Within HSE06, Si3Ge2Sn (P3m1, trigonal) (-1.6% uniaxial strain along [0001]) is found to have a computed smallest direct gap of 0.552 eV, a strain energy E_s of 2.979 meV/atom and a uniaxial stress (+ tensile, − compressive) of -2.625 GPa.
Within r²SCAN, Mg2AsSbO6 (R-3) (remark: without LO-TO splitting) is found to have a highest optical phonon frequency at Γ of 644 1/cm.
Within LDA, 4H-SnS2 (P6_3mc, hexagonal) (at 6 GPa) is found to have a computed electronic band gap of 0.32 eV. In the lab, SnS2 (4-layer polytype, P63mc) at ambient pressure shows a band gap of 2.22 eV (optical absorption).
Hg5S2Se3 (Imm2, orthorhombic) was studied in PET-MAD-S 1.6 (machine-learned potential), where its bulk elastic modulus equals 49 GPa.
Within PBEsol, HfAg2 (P4/nmm) (at 2.5 GPa) is found to have an atomic volume of 18.0 A^3/atom.
Within PBEsol, Mn3HgTe4 (Pm, monoclinic) (remark: not the ground state) is found to have a magnetization M of 1.84 μB per atom.
Within LDA, Mg2SnGeO6 (R3, rhombohedral) is found to have an atomic volume of 10.2 A^3/atom.
Within SevenNet-l3i5 (machine-learned potential), KCuO (I4/mmm) (+3% biaxial strain in the (001) plane) is found to have a strain energy E_s of 7.594 meV/atom and a half-trace of the in-plane stress tensor (compression negative) of 1.842 GPa.
Within HSE06, BSi2As (I-42d, tetragonal) (at 4.5 GPa) is found to have a volume change of -3.542 %.
Within PBEsol, Ca3Mg3La4 (P2/m) (remark: doubtful: the cells may differ in a second way, such as a distortion that only some of them made, so their differences needn't come from the stated change) is found to have a near-Fermi-level density of states (DOS, window half-width ≈ 0.4 eV) of 1.138 states/eV per atom and a highest Gamma-point phonon wavenumber of the calculated cell of 199.4 1/cm.
Within LDA, SiC (P-6m2, hexagonal) (+1% uniaxial strain along [11-20], other dimensions held) is found to have a strain energy E_s of 2.189 meV/atom and a uniaxial stress (+ tensile, − compressive) of 5.376 GPa.
baddeleyite-type TiO2 (P21/c) (+1.5% shear strain between [100] and [010]) was studied in mBEEF, where its computed smallest direct gap equals 2.877 eV. Experimentally, unstrained TiO2 (anatase, I41/amd) has a smallest direct gap of 3.5 eV.